Simulation summary

TaGe2 (space group P6222) by r²SCAN, at 300 K with vibrations → equilibrium volume at 300 K (r2SCAN + phonons) 16.18 Å3/atom [experiment: volume = 15.79 Å³/atom (diffraction)]
Cu24MnSn3W4S32 (space group I-42m) by r2SCAN → atomic volume 19 Å3/atom
TiSnO4 (space group Cmmm) by r2SCAN → elongation of the Wulff shape 1.16, flatness of the Wulff construction 1.21, relative area of the most exposed facet family in the Wulff construction 37 %, area-averaged γ of the equilibrium crystal shape (ECS) 1.29 J m-2, formation energy of a 5 nm nanoparticle -2.455 eV atom⁻¹, Wulff crystal sphericity 0.93
Ba2MnTe3 (space group Pnma) by SCAN → mass density 5.35 g/cm3
MnCo4Ge6 (space group P-3m1) by r2SCAN → ΔE_f 0.1 eV atom⁻¹
Ca3EuO4 (space group P4/mmm) by r²SCAN+rVV10 (remark: the magnetic order is undecided) → largest site-resolved magnetic moment 6.57 μ_B, saturation magnetic polarisation J_s 0.71 T, magnitude of the spin polarisation of the Fermi-level density of states 88 %, energy by which FM order is favored over the best competing order 1 meV per magnetic atom
Hf2Rh6H (space group Fm-3m), (111) surface by RPA, on RPBE's structures → RPA adsorption energy of CO -1.84 eV
Mn3Fe2 (space group R-3m), (11-26) face by r2SCAN → workfunction 3.8 eV